Calculated properties

BEEF-vdW predicts that a free-standing 2D crystal of HfSTe in P2/m (1-layer-thick film) has a theoretical band gap of 0.0 eV.
PET-MAD-S 1.6 (machine-learned potential) gives a (11-20) slab of scandium monosulfide (ScS) in P63/mmc (7.2 Å thick) a surface energy per unit area of 1.2 J/m².
GGA-PBEsol gives Al3Ru4Mo(100) in I4/mmm (8.5 Å thick) a work function φ of 4.9 eV.
HSE gives Ir2La2O7 in Fd-3m an electronic DOS in a window of about ±0.4 eV centered on the Fermi energy of 0.328 states/eV per atom.
r²SCAN gives Mn2NbZr(110) in Fm-3m (8.7 Å thick) a surface energy per unit area of 1.5 J/m².
LDA gives substitutional Cs on the Ba site (CsBa) (11-fold site) in orthorhombic barium disilicide (12.5% Cs-doped) a theoretical maximum gap around the Fermi energy of 0.829 eV and a theoretical ε(lowest unoccupied) − ε(highest occupied) of 0.000 eV. When undoped BaSi2 (orthorhombic, BaSi2 type, Pnma) is measured, the band gap is 1.3 eV (300 K, indirect; one of two listed values).
HSE gives substitutional P on the O site (PO) (next to 1 Ga and 2 Ta) in wolframite-type gallium tantalate (1-in-16 replacement) a theoretical maximum gap around the Fermi energy of 1.567 eV, a theoretical ε(lowest unoccupied) − ε(highest occupied) of 1.098 eV, a total magnetic moment per cell of 1 μB and a maximum local spin moment of 0.168 μB. When undoped GaTaO4 (P2/c) is measured, the band gap is 4.61 eV (powder, diffuse reflectance).
rigid-ion Morse (force field) gives Zn2MgO3(11-20) in P-3m1 (9.0 Å thick) a surface energy per unit area of 2.0 J/m².
r²SCAN predicts that PtNi3Al4 in I4/mmm has an electronic DOS in a window of about ±0.4 eV centered on the Fermi energy of 0.425 states/eV per atom.
rev-vdW-DF2 gives Al3Au2RhZrHf2 in Amm2 an electronic DOS in a window of about ±0.4 eV centered on the Fermi energy of 0.537 states/eV per atom.
HSE gives substitutional Pb on the Al site (PbAl) (11-fold site) in δ-Ni2Al3 (1-in-18 replacement) an energy of substitution of 1.6 eV.
GGA-PBEsol predicts that PtCuCaGe2(100) in I-4m2 (8.4 Å thick) has a surface energy per unit area of 1.1 J/m².
DD-r2SCANH predicts that substitutional Sb on the Te site (SbTe) in Cs2TeI4 in I4/mmm (1-in-4 replacement) has a theoretical maximum gap around the Fermi energy of 3.109 eV, a theoretical ε(lowest unoccupied) − ε(highest occupied) of 3.109 eV, a total magnetic moment per cell of 1 μB and a maximum local spin moment of 0.585 μB.
PBEsol+DMFT gives the neutral Ge self-interstitial (Ge(i)) in CoLaGe in P4/nmm (24-atom simulation cell) a largest lasting magnetic moment of any d shell in the paramagnetic regime of 0.428 μB and a largest unscreened (instantaneous) d-shell local moment of 1.462 μB.
HSEsol+SOC gives a (101)-cut slab of Sr2Sb2Te (approximately 12 Å thick, indexed in the ordered unit cell, with Nb on the outermost Sb sites) a theoretical band gap of 0.0 eV.
r²SCAN predicts that NiUSr2O6 in Fm-3m has a net magnetic moment μ of 0.2 μB per atom.
B3LYP gives substitutional Ga on the Cu site (GaCu) (site 1 of 2) in PtCuF6 in P-1 (1-in-6 replacement) a total magnetic moment per cell of 4 μB and a maximum local spin moment of 0.796 μB.
LDA gives substitutional Mn on the Cd site (MnCd) in chalcopyrite cadmium silicon phosphide (1-in-10 replacement) (remark: doubtful: it includes the strain energy of another functional's geometry) an energy of substitution of 0.5 eV.
vdW-DF2 predicts that Ir4La8Ba(110) in C2/m (12.3 Å thick) (remark: doubtful: it includes the strain energy of another functional's geometry) has a surface energy per unit area of 1.0 J/m².
r2SCAN+SOC predicts that neutral antisite Hf on the Sc sublattice (HfSc) in ZrHf2ScN4 in P2/m (32-atom simulation cell) has an electronic DOS in a window of about ±0.4 eV centered on the Fermi energy of 0.284 states/eV per atom.
r2SCAN+SOC gives substitutional In on the Zn site (InZn) (next to 4 Te) in Zn2Cd2STe3 in Pm (1-in-8 replacement) (remark: doubtful: it includes the strain energy of another functional's geometry) an energy of substitution of 1.1 eV.
LDA predicts that CuSr in Pnma has an electronic DOS in a window of about ±0.4 eV centered on the Fermi energy of 0.548 states/eV per atom.
r2SCAN+rVV10 gives HfNbV2O8 in Cm an electronic DOS in a window of about ±0.4 eV centered on the Fermi energy of 0.089 states/eV per atom, a spin polarization P close to the Fermi level of 99.52 % and a maximum local spin moment of 1.298 μB.
GGA-PBEsol predicts that substitutional Pb on the Bi site (PbBi) in bismuth oxytelluride (Bi2O2Te) in I4/mmm (1-in-10 replacement) (remark: doubtful: the cell isn't fully relaxed) has an electronic DOS in a window of about ±0.4 eV centered on the Fermi energy of 0.184 states/eV per atom.
HSE06+D3(BJ) gives a free-standing 2D crystal of scandium oxybromide (ScOBr) in Pmmn (3L) an IP of 8.1 eV.
HSE predicts that CuPbF4(010) in C2/m (11.5 Å thick) (remark: doubtful: the cells may differ in a second way, such as a distortion that only some of them made, so their differences needn't come from the stated change) has an IP of 8.7 eV.
r2SCAN-L predicts that Al4Au2PtPdCa2 in Amm2 has a volume per atom of 20 A^3/atom.
r2SCAN+D3(BJ)-ATM gives a (111) slab of selenium (Se) in Pm-3m (6.4 Å thick) a surface energy per unit area of 0.8 J/m². As measured, Se (P3121) has a mean surface energy of 0.291 J/m² (sessile drop).
HSE predicts that Ni4Pt4Co(100) in I4/mmm (15.8 Å thick) has a work function φ of 4.6 eV.
r²SCAN predicts that NbVO4 in I41/a has a lattice parameter along the a axis of 4.862 Å, a cell length c of 10.25 Å, a ρ of 5.698 g cm⁻³, a mean nearest-neighbour (NN) spacing of 1.945 Å and a shortest interatomic distance of 1.943 Å.
HSE gives the neutral Ta vacancy (VTa) in Mo2TaSi6 in C222 (36-atom simulation cell) an electronic DOS in a window of about ±0.4 eV centered on the Fermi energy of 0.255 states/eV per atom.
r²SCAN predicts that the (100) surface of Mn3Fe in I4/mmm (3.5 Å film) (remark: doubtful: the cells may differ in a second way, such as a distortion that only some of them made, so their differences needn't come from the stated change) has a work function φ of 3.8 eV.